Simulation summary

With PBEsol, we obtain for HfZr2O6 (No. 139) (pressurized to 3 GPa) an atomic volume of 10.6 Å³/atom. With PBE, we obtain for T′-phase lanthanum cuprate an atomic volume of 14.6 Å³/atom. When La2CuO4 (Cmce) is measured, the volume is 13.63 Å³/atom (diffraction). Calculations on nickel (No. 225) with PBEsol yield an atomic volume of 10.4 Å³/atom. As measured, it has a volume of 10.94 Å³/atom (293 K, diffraction). Calculations on ordered GeTe0.5Se0.5 (No. 160) (biaxial ε∥ = -2%, (0001) plane) with PBE yield an atomic volume of 25.4 Å³/atom. With EAM (force field), we obtain for Fe6CoNi (No. 38) an atomic volume of 11.6 Å³/atom. Calculations on boron subphosphide (No. 166) with LDA yield an atomic volume of 8.5 Å³/atom. Calculations on W2MoO9 (No. 65) (biaxial ε∥ = +2%, (010) plane) with PBEsol yield an atomic volume of 15.4 Å³/atom. With PBEsol, we obtain for ordered NiSi0.25Ge0.75 (No. 6) an atomic volume of 12.8 Å³/atom.